First-principles data

[revPBE] tetragonal TiNb2N3 (space group P4/mmm, no. 123), on the lattice of HfNb2N3: density of states within about 0.4 eV of the Fermi energy = 0.522 states/eV per atom
[PBE+D3] rhombohedral Bi2SeTe2 (space group R-3m, no. 166) (remark: doubtful: the gap is so narrow that the bands may be crossed or inverted): theoretical Eg (direct) = 0.051 eV; vs experiment: band gap 0.28 eV (kawazulite, rhombohedral tetradymite-type, 295 K, infrared transmission)
[SCAN] TiFe2Pd (space group P4mm) (remark: doubtful): net magnetization = 1.2 Bohr magnetons per atom
[PBEsol] monoclinic KAg3Se2 (space group C2/m, no. 12), +1.6% biaxial strain in the (010) plane: atomic volume = 24 A^3/atom; vs experiment: unstrained KAg3Se2 (C2/m): volume 23.98 Å³/atom (diffraction)
[LDA] hexagonal-diamond Ge (space group P63/mmc, no. 194), -0.5% uniaxial strain along [11-20] (remark: without LO-TO splitting): highest Γ-point phonon frequency = 298 cm⁻¹; vs experiment: unstrained Ge (4-layer polytype, P63/mmc): highest zone-centre phonon 299 cm⁻¹ (powder, Raman)
[PBEsol] La2AuCuSe4 (space group Pma2), -3.6% biaxial strain in the (001) plane: theoretical Eg (direct) = 1.135 eV
[PBEsol] orthorhombic GeSi3O8 (space group Immm, no. 71), -0.75% biaxial strain in the (001) plane (remark: without LO-TO splitting): highest Γ-point phonon frequency = 918 cm⁻¹
[GLLB-SC] GeBiInTe4, two-dimensional (2D) nanosheet, +0.5% biaxial strain in its plane: average electron effective mass = 0.28 m_e
[MACE-MPA-0 (machine-learned potential)] tetragonal Ca2AlTaO6 (space group P4/mmm, no. 123): lowest Γ-point phonon frequency excluding acoustic modes (imaginary reported as negative) = 14.12 cm⁻¹
[GFN1-xTB (tight binding)] SnSi3C4 (space group P-43m), -0.5% uniaxial strain along [111]: E(ε) − E(0) = 0.321 meV per atom, tension-positive uniaxial stress = -1.794 GPa
[rigid-ion Morse (force field)] orthorhombic GeSi2O6 (space group C222, no. 21), -0.8% uniaxial strain along [001]: E(ε) − E(0) = 0.260 meV per atom, tension-positive uniaxial stress = -0.683 GPa
[PBE] CsCl-type TaMo, +5.4% shear strain between [001] and [110] (remark: without LO-TO splitting): highest Γ-point phonon frequency = 228 cm⁻¹